First-principles data

Experiment gives GaAs (P63mc) a highest zone-centre phonon of 267 cm⁻¹ (nanostructure, Raman scattering at room temperature). Calculations on 2H-GaAs with PET-MAD-S 1.6 (machine-learned potential) (remark: without LO-TO splitting) yield an ω_max(Γ) of 261 1/cm.

With SevenNet-l3i5 (machine-learned potential), we obtain for Ir2ZnC2 in No. 139 (remark: doubtful: it relaxed to a cell whose proportions differ from the given one's by over 8%; without LO-TO splitting) an ω_max(Γ) of 777 1/cm.